DFT results

Compound	Symmetry	System	Functional	Remark	Volume [Å³/atom]	lab value
VNb₂CN₂	I4mm	-	r²SCAN	-	11	-
Mn₃SSe₂	C2/m	+1.5% equibiaxial strain in (010)	PBEsol	-	18	-
Al₃ScO₆	Cm	+2.4% equibiaxial strain in (100)	r²SCAN	-	11	-
Mo4O5	I4/m	-	LDA	doubtful: the cell's symmetry or starting geometry may have kept it from a lower structure	11	-
In₃SrNaP₄	P4̄3m	+2% equibiaxial strain in (001)	PET-OMAD-S+D3(BJ) (machine-learned potential)	-	27	-
SnTiO₄	Cmmm	-	LDA	-	11	-
Sn2GeSi	Pm	-3% uniaxial strain along [001]	PBEsol	-	28	-
Ti2NbCN2	P3m1	-	PBEsol	-	10	-
antifluorite rubidium oxide	Fm3̄m	-	CHGNet 0.3.0 (machine-learned potential)	-	27	volume = 25.52 Å³/atom (diffraction)
As	Im-3m	-	r²SCAN	-	19	As (R-3m): volume = 21.30 Å³/atom (4 K, diffraction)
GaScO3	Cm	-	PBE	-	12	-
SnPdAg₂	Pm	under uniaxial strain of -3% in the [001] direction	PBE	-	18	-
mercurous fluoride	I4/mmm	-	r2SCAN+D3(BJ)	-	18	volume = 18.25 Å³/atom (diffraction)
TaVS5	I4mm	at 2 GPa	PBEsol	-	30	-
1T-rhodium ditelluride	P3̄m1	+2.4% equibiaxial strain in (0001)	PBE+rVV10L	-	25	unstrained RhTe2 (Pa-3): volume = 22.27 Å³/atom (diffraction)
silicon diselenide	Ibam	-0.75% equibiaxial strain in (100)	LDA	-	26	unstrained SiSe2 (Ibam): volume = 28.28 Å³/atom (diffraction)
SnSi₇C₄Ge₄	P3m1	-0.8% equibiaxial strain in (0001)	PET-OMat-S (machine-learned potential)	-	16	-
HgS₂	Pa3̄	-	PBE	-	23	-
ScGaAl2O6	R3	-	MACE-MPA-0+D3(BJ) (machine-learned potential)	-	10	-
CuAu-ordered GaAlN2	P-4m2	-	WC	-	11	-
Ag2NbOsO6	R-3	-	PBEsol	-	12	-
Ti₃NbO₈	C2/m	-1.2% equibiaxial strain in (001)	PBE	-	11	-
PbZnSSe	P3m1	at 2 GPa	PBE	-	28	-
alpha-Ga2O3	R-3c	+1.6% biaxial strain in the (0001) plane	GFN1-xTB (tight binding)	-	11	unstrained Ga2O3 (C2/m): volume = 10.44 Å³/atom (273 K, diffraction)